{"formula": "Co3Cu2", "sg": "P-3m1", "xc": "BLYP", "theoretical Eg [eV]": 0.00}
{"formula": "Zr2Hf3C2N3", "sg": "R3m, #160", "xc": "PBE", "lattice parameter a [angstrom]": 3.260, "unit cell dimension c [angstrom]": 39.89, "calculated density [g/cm3]": 10.64, "mean nearest-neighbour distance [angstrom]": 2.282, "shortest N–X distance (X in the first shell) [angstrom]": 2.251, "distance from N to its farthest first-shell neighbor [angstrom]": 2.372}
{"formula": "ordered Ge0.25Si0.75O2", "sg": "C2, #5", "case": "uniaxial [100] strain of -0.8%", "xc": "PBEsol", "distance from O to its farthest first-shell neighbor [angstrom]": 1.762}
{"formula": "TiAl2CaO6", "sg": "P4/mmm, #123", "xc": "revPBE", "theoretical minimum direct band gap [eV]": 0.906}
{"formula": "MnCr2O4", "sg": "I41md", "case": "-1.5% biaxial strain in the (100) plane", "xc": "rigid-ion Morse (force field)", "atomic volume [Å3/atom]": 10.8, "experiment": "unstrained MnCr2O4 (Fd-3m): volume 10.72 Å³/atom (diffraction)"}
{"formula": "PtCoSi2", "sg": "P4/mmm", "xc": "PBEsol", "formation energy from the elements [eV per atom]": -0.37}
{"formula": "MoSe2", "case": "isolated sheet", "xc": "PBE", "lattice parameter a [angstrom]": 3.323, "mean nearest-neighbour distance [angstrom]": 2.543, "geometric thickness (center to center of the outermost atoms) [angstrom]": 3.340, "shortest Se–X distance (X in the first shell) [angstrom]": 2.543, "distance from Se to its farthest first-shell neighbor [angstrom]": 2.543}
{"formula": "Sn5Si3", "sg": "P-43m", "xc": "PBEsol", "remark": "doubtful", "estimated Vickers hardness (empirical correlation) [GPa]": 4.031, "polycrystalline longitudinal elastic wave velocity vl [km/s]": 4.346, "polycrystalline transverse sound velocity [km/s]": 2.353, "θD^el [K]": 253.9}
{"formula": "ordered CsGeCl1.5Br1.5", "sg": "Cm, #8", "xc": "PBEsol", "lattice parameter a [angstrom]": 7.665, "unit cell dimension b [angstrom]": 7.645, "unit cell dimension c [angstrom]": 10.90, "calculated density [g/cm3]": 3.937, "mean nearest-neighbour distance [angstrom]": 2.750, "conventional unit-cell parameter β [°]": 90.39}
{"formula": "CuPt-type In0.5Al0.5P", "case": "uniaxial [11-20] strain of +2.25%", "xc": "GFN1-xTB (tight binding)", "energy difference ΔE with respect to the unstrained lattice [meV/atom]": 2.908, "uniaxial stress (tension positive) [GPa]": 1.741}
{"formula": "ordered In0.25Ga0.75Sb", "sg": "R3m, #160", "case": "under 8 GPa", "xc": "r2SCAN", "frequency of the lowest Γ-point optical mode (negative values denote imaginary frequencies) [1/cm]": 21.50}
{"formula": "ordered HgS0.8Se0.2", "sg": "R3m, #160", "xc": "PBE", "formation energy from the elements [eV per atom]": -0.30}
{"formula": "GaPO4", "sg": "I-4, #82", "case": "uniaxial [110] strain of +3.6%", "xc": "LDA", "me* [m_e]": 1.12}
{"formula": "cubic TiSrO3", "sg": "Pm-3m, #221", "case": "uniaxial [110] strain of +2.4%, laterally clamped", "xc": "PBEsol", "frequency of the lowest Γ-point optical mode (negative values denote imaginary frequencies) [1/cm]": -156.5, "direction-averaged optical dielectric constant": 6.409, "zero-frequency electronic refractive index (directional average)": 2.532, "experiment": "unstrained TiSrO3 (Pm-3m): electronic permittivity 6.1 (refractive index squared), refractive index 2.409 (single crystal, at 589 nm)"}
{"formula": "CoAg", "sg": "R-3m, #166", "xc": "PBEsol", "formation energy from the elements [eV per atom]": 0.46}
{"formula": "WMoS4", "sg": "Cm", "case": "-3.6% biaxial strain in the (100) plane", "xc": "GFN1-xTB (tight binding)", "remark": "doubtful", "me* [m_e]": 0.77}